Calculated properties

Calculations on lithium bismuth oxide (Li2Bi2O5) (C2/m, #12) with r2SCAN yield a bulk modulus of 88 GPa.
Calculations on Mg7Be5Si6O24 (P1, #1) with r2SCAN, quasi-harmonic to first order yield a mean linear thermal expansion at 300 K by r2SCAN of 2.1 10⁻⁶/K, a mean linear thermal expansion from 300 to 1000 K by r2SCAN of 4.2 10⁻⁶/K, a mean Grüneisen parameter at 300 K by r2SCAN of 0.36 and a thermal pressure coefficient at 300 K by r2SCAN of 0.86 MPa/K.
In the lab, Sc3SnB (Pm-3m) shows a volume of 19.10 Å³/atom (diffraction). Calculations on scandium tin boride (Sc3SnB) (Pm-3m, #221) with PBEsol yield a volume of 19.5 Å³/atom.
Calculations on lanthanum indium oxide (La3In5O12) (Ia-3d, #230) (wavelength: 213, thickness: 1200, diameter: 40, bias: 3, gap: HSE06, bands: semilocal, shift: 0.72) with AMSET (on r2SCAN's bands) (remark: with an input set by hand) yield a mobility of electrons in the photodiode of 100.3 cm²/(V s) and a mobility of holes in the photodiode of 2.8 cm²/(V s).
Calculations on HgAl2GeAs4 (I-42m, #121) (temperature: 600, bands: hse06, carriers: electrons, doping: 19) with r2SCAN's bands fitted to HSE06's (with spin-orbit coupling) yield a band gap of the bands used, in HSE06 with spin-orbit coupling of 1.18 eV.
With r2SCAN+rVV10, we obtain for B3AsSe2 (P-3m1, #164) a formation energy of -0.14 eV/atom.
With r2SCAN, we obtain for calcium beryllium aluminum oxide (Ca3BeAl6O13) (R3m, #160) a volume of 13.3 Å³/atom.
With AMSET without the carriers' screening of phonons (r2SCAN's bands fitted to HSE06's, with spin-orbit coupling), we obtain for PdSiSe3 (C2/m) a peak power factor with holes at 900 K by AMSET along the best axis of 34.6 μW/(cm K²), a conductivity with 10¹⁹ holes per cm³ at 900 K by AMSET of 6 S/cm and a mobility with 10¹⁹ holes per cm³ at 900 K by AMSET of 4 cm²/(V s).
Calculations on Rb3K3BaHfNb6O21 (P1, #1) with r2SCAN yield a largest coupling of a longitudinal thickness vibration of 50.8 %, a largest longitudinal piezoelectric strain coefficient of 193.5 pC/N, a largest longitudinal piezoelectric stress coefficient of 8.95 C/m², a largest transverse coefficient e31,f of a clamped film of 13.41 C/m², a largest longitudinal piezoelectric voltage coefficient of 114.9 mV m/N and a largest harvesting figure e31,f²/ε of 110.4 GPa.
With Boltzmann equation in r2SCAN, we obtain for yttrium ruthenium oxide (Y3RuO6) (R-3, #148) (remark: without scattering by spins) a ratio of the best direction's lattice thermal conductivity to the worst's at 300 K by the Boltzmann equation in r2SCAN of 1.34, a lattice thermal conductivity in its worst direction at 300 K by the Boltzmann equation in r2SCAN of 6.23 W/(m K) and a mean lattice thermal conductivity in r2SCAN at 300 K of 7.6 W/(m K).
Calculations on Ge2S3 (P63/mmc, #194) with vdW-DF-cx yield a volume of 19.2 Å³/atom.
With r2SCAN, we obtain for the (11-1) face of Pb4Sn2TaAsO13 (C2, #5) a surface energy of 0.90 J/m2.
Calculations on CsKI2 (P4/mmm) with r2SCAN+rVV10 yield a density of 3.48 g/cm³, an energy above competing phases of 55 meV/atom and a cohesive energy of 2.84 eV/atom.
Calculations on aluminum titanium oxide (AlTi2O4) (Fd-3m, #227) with r2SCAN yield a net magnetic moment of 0.00 μB/atom.
Calculations on manganese aluminum nitride (MnAl3N4) (P-43m, #215) with r2SCAN yield a calculated band gap of 0.00 eV.
With r2SCAN, we obtain for TiNiCu2 intermetallic (I4/mmm, #139) a net magnetic moment of 0.00 μB/atom.
Calculations on PdAu3H (P4/nmm) with r2SCAN yield a volume of 14.1 Å³/atom.
Calculations on K2BiNbO6 (Fm-3m) with HSE06 yield a formation energy of -1.81 eV/atom.
Calculations on layered perovskite La2Ti2O7 (P21, #4) (temperature: 300) with HSE06 yield a lattice thermal conductivity along c at 300 K by the Boltzmann equation in HSE06 of 1.08 W/(m K).
Calculations on Y2TeSe (R-3m, #166) with r2SCAN+rVV10 yield a net magnetic moment of 0.00 μB/atom.
With HSE06, we obtain for zinc beryllium sulfide (Zn3Be2S5) (C2, #5) a net magnetic moment of 0.00 μB/atom.
Calculations on hafnium titanium sulfide (HfTiS6) (Pm, #6) (temperature: 300, mass of: Ti, mass: 178.5) with Boltzmann equation in r2SCAN+rVV10, with Ti's mass set to 178.5 yield a share of the lattice thermal conductivity that is tunnelling between modes at 300 K by the Boltzmann equation in r2SCAN, with one element's mass changed of 2.41 %, a share of the heat-carrying phonons' scattering that is by four-phonon collisions at 300 K by the Boltzmann equation in r2SCAN, with one element's mass changed of 11.4 %, a free path beyond which half of the heat is carried at 300 K by the Boltzmann equation in r2SCAN, with one element's mass changed of 38.2 nm, a lattice thermal conductivity along a at 300 K by the Boltzmann equation in r2SCAN, with one element's mass changed of 5.95 W/(m K), a lattice thermal conductivity along b at 300 K by the Boltzmann equation in r2SCAN, with one element's mass changed of 11.38 W/(m K) and a lattice thermal conductivity along c at 300 K by the Boltzmann equation in r2SCAN, with one element's mass changed of 1.06 W/(m K).
Calculations on NaCa2Ga2N2F (I4/mmm, #139) with r2SCAN yield a volume of 15.2 Å³/atom.
With r2SCAN, we obtain for the (010) face of Cu2HgSiSe4 (Pmn21, #31) a surface energy of 0.18 J/m2.
Calculations on Co8Pt intermetallic (P-31m, #162) with r2SCAN yield a formation energy of 0.00 eV/atom.
Calculations on Pu2Te5 (Cmcm) with r2SCAN+D4 yield a density of 8.81 g/cm³, an energy above competing phases of 4 meV/atom and a states at Fermi level of 0.68 per eV per atom.
With r2SCAN, we obtain for LiNbCoGa intermetallic (F-43m, #216) a volume of 12.7 Å³/atom.
Calculations on FeCoBe2 intermetallic (I4/mmm, #139) with r2SCAN yield a largest atomic moment of 2.62 μB, a magnetisation of 0.00 T and a size of the spin polarisation at Fermi level of 0.00 %.
With Boltzmann equation in r2SCAN, we obtain for MgAs2 (I4122) (temperature: 300) a mean lattice thermal conductivity at 300 K by the Boltzmann equation in r2SCAN of 7.34 W/(m K), a lattice thermal conductivity in r2SCAN at 300 K in the worst direction of 6.31 W/(m K), a ratio of the lattice thermal conductivity in r2SCAN at 300 K in the best direction to that in the worst of 1.5, a mean width of the phonons, as a share of their frequency, in r2SCAN at 300 K of 0.8 % and a share of the lattice thermal conductivity that is tunnelling between modes at 300 K by the Boltzmann equation in r2SCAN of 1.00 %.
Calculations on the (121) surface of Na2BiSbSe4 (P21/m) with r2SCAN yield a surface energy of 0.27 J/m2.
With r2SCAN, we obtain for the (103) face of Fe2CoNi intermetallic (Pmmm, #47) a surface energy of 2.29 J/m2.
With r2SCAN+rVV10, we obtain for titanium tin oxide (TiSn2O4) (Pbam, #55) a volume of 15.1 Å³/atom.